{"formula": "RuZrNbN2", "sg": "R3m", "xc": "PBEsol+DMFT", "calculated energy gap [eV]": 0.0}
{"formula": "YAlGeO5", "sg": "Pbam", "case": "+4.5% (010) biaxial strain, out-of-plane dimension fixed", "xc": "vdW-DF2", "calculated energy gap [eV]": 3.5}
{"formula": "hexagonal palladium monotelluride", "experimental value": "band gap = 0 eV (a metal, no gap)", "xc": "vdW-DF2", "calculated energy gap [eV]": 0.0}
{"formula": "B4 magnesium sulfide", "xc": "DFT-HSE06", "calculated energy gap [eV]": 4.5}
{"formula": "ordered Pb2CdSe1.5Te1.5", "sg": "Cm", "xc": "DFT-HSE06", "calculated energy gap [eV]": 0.8}
{"formula": "Ir2RhCu21", "sg": "P2/m", "xc": "DFT-HSE06", "calculated energy gap [eV]": 0.0}
{"formula": "HfTa2W8", "sg": "C2/m", "xc": "DFT-r2SCAN", "calculated energy gap [eV]": 0.0}
{"formula": "AgInPb5", "sg": "P4/mmm", "xc": "DFT-HSE06", "calculated energy gap [eV]": 0.0}
{"formula": "LuVPO", "sg": "Pmma", "case": "+1% (100) biaxial strain", "xc": "DFT-r2SCAN", "calculated energy gap [eV]": 0.4}
{"formula": "VRh6In", "sg": "P4/mmm", "xc": "optB88-vdW", "calculated energy gap [eV]": 0.0}
{"formula": "ordered TaW0.5Mo2.5", "sg": "I4/mmm", "xc": "WC", "calculated energy gap [eV]": 0.0}
{"formula": "Al5InSb2As4", "sg": "P3m1", "xc": "DD-RSH-CAM", "calculated energy gap [eV]": 1.1}
{"formula": "Sc2S3", "sg": "Fddd", "case": "+2.4% biaxial strain in the (001) plane, other dimensions held", "experimental value": "unstrained Sc2S3 (Fddd): band gap = 2.8 eV", "xc": "DD-PBE0", "calculated energy gap [eV]": 2.1}
{"formula": "K2ScInO4", "sg": "P-6m2", "case": "+2% (0001) biaxial strain", "xc": "CAM-B3LYP", "calculated energy gap [eV]": 6.8}
{"formula": "RuCuAl4", "sg": "C2/m", "case": "ε = +3% along [100], all other strain components zero", "xc": "MS-B86bl", "calculated energy gap [eV]": 0.0}
{"formula": "GdCoC2", "sg": "Cc", "xc": "DFT-PBEsol", "calculated energy gap [eV]": 0.0}